Crystal; Space group; expt.; Method; Average volume per atom [Å³ per atom]
cubic Co7Fe; Fm-3m, no. 225; -; r2SCAN; 11
Ag2In8SbAs6Te3; C2; -; r2SCAN; 30
orthorhombic ordered Hg0.5Cd0.5Te0.75Se0.25; Pmm2, no. 25; -; r²SCAN+rVV10; 33
ZnSc2Se4; Fd-3m; -; r²SCAN+rVV10; 23
orthorhombic HfPb3O8; Cmmm, no. 65; -; HSE06; 14
orthorhombic GaNi5Co4; Cmmm, no. 65; -; r2SCAN; 11
SrZn15SeS15; Pc; -; r²SCANh; 20
hexagonal Ti14Ge3N12; P-6m2, no. 187; -; r2SCAN; 11
face-centered cubic Tm; -; Tm (P63/mmc): volume 30.27 Å³/atom (diffraction); r2SCAN; 30
trigonal TiAl2La2CaO9; P3c1, no. 158; -; r2SCAN; 11
tetragonal AlMg2LiTe4; I-42m, no. 121; -; r²SCAN+rVV10; 32
tetragonal Pd5Li2H3; I4/mmm, no. 139; -; r2SCAN; 11
trigonal ordered AgGa0.5Al0.5O2; P-3m1, no. 164; -; r2SCAN; 12
Zn2AsBr; I-42d; -; r²SCAN+rVV10; 24
tetragonal La2Sr29O32; I4/mmm, no. 139; -; r2SCAN; 17
tetragonal Ta31Sb5Se4; P4, no. 75; -; r2SCAN; 19